Computed values

2H-GeSi, (11-20) face, 9.9 Å film, hydrogen-capped by HSE06@PBE => calculated E_g (direct) 2.327 eV
B20 RuGe (P213) by GGA-PBEsol (remark: doubtful: the gap is so narrow that the bands may be crossed or inverted) => calculated E_g (direct) 0.255 eV [measured: band gap 0.15 eV (B20 cubic, ceramic, electrical resistivity)]
diamond cubic Si (Fd-3m), (0 0 1) face, 10.9 Å film, hydrogen-capped by HSE06@PBE => calculated E_g (direct) 1.818 eV [measured: bulk Si (Fd-3m): smallest direct gap 3.5 eV (approximate value)]
Bi2O2Se (I4/mmm), (101) surface, 7.5 Å film by HSE06@PBE => calculated E_g (direct) 2.604 eV
Mg2HgZnSe4 (Cm) by HSE06@PBE => calculated E_g (direct) 1.917 eV
monoclinic Mo2S3Se3W (Cm), 2D sheet, 1 layer by rev-vdW-DF2 => calculated E_g (direct) 1.692 eV
monoclinic Bi2Sb2SeTe5 (Pm), 2D sheet, 2 layers by GLLB-SC => calculated E_g (direct) 0.867 eV
2H-GaS, 2D sheet, 1 layer by DFT-LDA => calculated E_g (direct) 2.848 eV [measured: bulk GaS (P63/mmc): smallest direct gap 2.79 eV (powder, diffuse reflectance)]
rhombohedral N2SiZn (R3m) by HSE06@PBE => calculated E_g (direct) 2.223 eV
NbP (I41md), (110) surface, 8.2 Å film by r2SCAN meta-GGA (remark: doubtful: the gap is so narrow that the bands may be crossed or inverted) => calculated E_g (direct) 0.233 eV
B4 MgO, (11-20) face, 13.2 Å film by HSE06 hybrid DFT => calculated E_g (direct) 4.695 eV [measured: bulk MgO (Fm-3m): band gap 7.8 eV]
hexagonal ClMg2P (P-6m2), (11-20) face, 9.0 Å film by HSE06@PBE => calculated E_g (direct) 2.665 eV
GeH (P-3m1), sheet, 1 layer by PBE0@PBE => calculated E_g (direct) 2.718 eV
InGaPAs (P3m1) by HSE06+D3(BJ) => calculated E_g (direct) 0.665 eV
rocksalt ITl, (1 1 0) face, 15.1 Å film by GGA-PBE => calculated E_g (direct) 2.448 eV [measured: bulk ITl (Cmcm): band gap 2.8 eV]
monoclinic CdMgO4Zn2 (Cm), (0 1 0) face, 6.8 Å film by HSE06@PBE => calculated E_g (direct) 2.994 eV